| Compound | Symmetry | System | Theory | Remark | ΔEf [eV atom⁻¹] | measured |
|---|---|---|---|---|---|---|
| BaO6Br2 | C2/c | - | AM05 | - | -0.8 | formation enthalpy -752.7 kJ/mol, or -0.8668 eV/atom (compiled standard thermochemical table) |
| HfZrSnSe6 | R-3 | R-3 order with 0% unlike pairs | rev-vdW-DF2 | - | -1.0 | - |
| Fe2CoAlC | P4/mmm | - | PBEsol | - | -0.3 | - |
| rhombohedral In₄AlAsSb₄ | R3m | - | rMS-RPBEl | doubtful: it includes the strain energy of another functional's geometry | -0.1 | - |
| tetragonal La₂Cu₄GeSb₃ | P4̄m2 | - | HSE06 | doubtful: it includes the strain energy of another functional's geometry | -0.7 | - |
| trigonal CoRu | P3̄m1 | - | HSE06 | doubtful | 0.0 | - |
| tetragonal Nb₂Co₂GaBi | I4̄2d | - | r2SCAN | - | -0.2 | - |
| orthorhombic GaIn₃AlN₅ | Imm2 | - | HSE06 | - | -0.3 | - |